DFT results

WSe2, sheet; r2SCAN meta-GGA; calculated band gap Eg 1.65 eV
Br2CaIRb [Pmma], +1.2% [001] uniaxial strain; DFT-LDA; calculated band gap Eg 3.11 eV
Ta3NbO10 [Pm], +1.5% uniaxial strain along [001], other dimensions held; HSE06@PBE; calculated band gap Eg 3.75 eV
Ga2H2Pb [P-3m1]; LAK; calculated band gap Eg 0.00 eV
Cr3Nb3C4 [P-3m1], at 5 GPa; DFT (PBE); calculated band gap Eg 0.00 eV
lead zirconate titanate 50/50 (Pb2ZrTiO6) [I4mm]; r2SCANh; calculated band gap Eg 3.45 eV
AlAsIn2Sb2 [Pm]; DFT (PBE); calculated band gap Eg 0.00 eV
BCoNi [Fmmm], 4 GPa; DFT (PBEsol); calculated band gap Eg 0.00 eV
HfO7Pb3Ti [I4mm]; r2SCAN meta-GGA; calculated band gap Eg 1.74 eV
2H-SiC [P63mc], -0.5% uniaxial strain along [11-20]; PBE0@PBE; calculated band gap Eg 3.79 eV; vs measured: unstrained SiC (2H, P63mc): band gap = 3.2 eV
β-AgMgSb; DFT-LDA; calculated band gap Eg 0.00 eV; vs measured: AgMgSb (I-4c2): band gap = 0.16 eV (estimate from experiment)
Al2LuO6Sc [P4/mmm], 2.5 GPa; DFT (PBE); calculated band gap Eg 1.82 eV
Al3NP2 [P3m1]; B3PW91; calculated band gap Eg 1.31 eV
Cu2CdSnO4 [C2/m], +2% biaxial strain in the (001) plane; PBEsol+U; calculated band gap Eg 0.33 eV
SiO2 [P6222]; r2SCAN meta-GGA; calculated band gap Eg 6.14 eV; vs measured: SiO2 (quartz, P3121): band gap = 9.0 eV (approximate)
PdS6Ta2 [C2/m]; DFT (PBEsol); calculated band gap Eg 0.00 eV; vs measured: PdS6Ta2 (C2/m): band gap = 0.82 eV (nanostructure, 3 layers)